bismuth orthoarsenate in Cmmm, #65 | MACE-MPA-0 (machine-learned potential) | K0 160 GPa
InCdAlO4 in R3m, #160 | SevenNet-0 (machine-learned potential) | K0 146 GPa
Sb in Im-3m | rVV10 | K0 54 GPa; vs lab value: Sb (R-3m): bulk modulus 39.7 GPa (298 K, high-pressure X-ray diffraction)
PtHfS2Se2 in Pm, #6 | PBE+D3(BJ) | K0 42 GPa
NaCl-type columbium carbide | DFT (PBE) | K0 301 GPa; vs lab value: bulk modulus 281 GPa (powder, synchrotron X-ray diffraction in a diamond anvil cell to 38 GPa)
PtAg in P4/mmm | DFT (PBE) | K0 157 GPa
ordered Ca4Zn0.5Cd0.5O5 in R-3m, #166 | MACE-MPA-0 (machine-learned potential) | K0 111 GPa
NbCrCN in R3m, #160 | PET-OMat-S (machine-learned potential) | K0 257 GPa
ordered Hg0.125Zn0.875Se0.125Te0.875 in Pm, #6 | Stillinger-Weber (force field) | K0 57 GPa
LiNbO3-type MgTiO3 in R3c | MACE-MPA-0 (machine-learned potential) | K0 155 GPa; vs lab value: MgTiO3 (R-3): bulk modulus 161 GPa (single crystal, high-pressure single-crystal X-ray diffraction)
cubic zirconium(III) nitride | vdW-DF-cx | K0 272 GPa; vs lab value: bulk modulus 248 GPa
HfV2MoN4 in P2/m | SevenNet-l3i5 (machine-learned potential) | K0 258 GPa